Computed values

* spinel MgV2O4 (Fd-3m): LDA (remark: not the ground state) density of states within about 0.4 eV of the Fermi level 0.718 states/eV per atom, spin polarisation near the Fermi level 55.45 %, largest spin moment on one atom 1.329 μB [experiment: ordered moment = 0.47 μB (for V, the component along c, at a low temperature, by neutron diffraction, on a single crystal)]
* La6Te4SO (C2/m), under an applied pressure of 4 GPa: PBEsol density of states within about 0.4 eV of the Fermi level 0.550 states/eV per atom
* AlMn2LaMg (F222): r2SCAN (remark: doubtful: it relaxed to a cell whose proportions differ from the given one's by over 8%) density of states within about 0.4 eV of the Fermi level 0.781 states/eV per atom, spin polarisation near the Fermi level -14.42 %, largest spin moment on one atom 3.991 μB
* W3Mo3Nb4Ta2 (Cm): HSE06 density of states within about 0.4 eV of the Fermi level 0.627 states/eV per atom, energy of mixing from TaNb2Mo3 and TaNb2W3 in the P2/m structure -1.671 meV/atom
* Al2ZnNiEu (Fmm2): PBEsol density of states within about 0.4 eV of the Fermi level 1.727 states/eV per atom, spin polarisation near the Fermi level 65.51 %, largest spin moment on one atom 6.659 μB
* Bi4Zr4ZnMg3 (I4mm): optB86b-vdW density of states within about 0.4 eV of the Fermi level 0.460 states/eV per atom
* FeMn4 (I4/m), at 12 GPa: PBEsol density of states within about 0.4 eV of the Fermi level 1.267 states/eV per atom, highest zone-centre vibration of the computed cell 299.3 cm⁻¹, largest spin moment on one atom 0.948 μB
* InPd9Sb2 (P-3m1): r2SCAN density of states within about 0.4 eV of the Fermi level 0.367 states/eV per atom